Computed values

| Compound | Symmetry | System | Theory | Remark | Result | measured |
|---|---|---|---|---|---|---|
| tetragonal BaIr2P2 | I4/mmm, no. 139 | - | PET-OMAD-S (machine-learned potential) | without LO-TO splitting | highest-frequency Γ mode without LO–TO splitting 407 1/cm | - |
| A15 V3Si | Pm-3n, no. 223 | 9 GPa | GGA-PBE | - | electronic DOS in a window of about ±0.2 eV centered on the Fermi energy 1.486 states/eV per atom | - |
| Pd | Fm-3m | - | MEAM (force field) | - | V/N 14.7 Å³ per atom | volume 14.71 Å³/atom (diffraction) |
| tetragonal HgZn2Te3 | I-4m2, no. 119 | - | vdW-DF-C09 | - | orientationally averaged effective hole mass (harmonic average) 0.091 m_e | - |
| bcc V | - | -0.5% (001) biaxial strain | GGA-PBEsol | - | ρph(300 K) in the ab plane 23.40 μΩ·cm; phonon contribution to the c-axis resistivity at 300 K 23.64 μΩ·cm; electron mean free path at 300 K 1.636 nm | unstrained V (Im-3m): resistivity 20.1 μΩ cm (298 K); unstrained V (bcc, Im-3m): resistivity 19 μΩ cm (293 K) |
| hexagonal Sn | P6_3/mmc, no. 194 | - | GGA-PBEsol | - | electronic DOS in a window of about ±0.2 eV centered on the Fermi energy 0.051 states/eV per atom; isotropic shear modulus μ (Hill approximation) 22.24 GPa; Young's modulus (Voigt–Reuss–Hill average) 56.79 GPa; elastic stiffness c11 74.31 GPa; elastic stiffness c12 29.78 GPa; elastic stiffness c13 22.50 GPa | Sn (I41/amd): shear modulus 19 GPa (single crystal); Sn (body-centred tetragonal, I41/amd): Young's modulus 55 GPa |
| tetragonal Al2AsSb | P-4m2, no. 115 | - | GGA-PBE | - | lowest optical phonon frequency at Γ (imaginary shown as negative) 81.95 1/cm | - |
| B2 WMo | Pm-3m | - | SevenNet-l3i5 (machine-learned potential) | - | ΔHf -0.04 eV atom⁻¹ | - |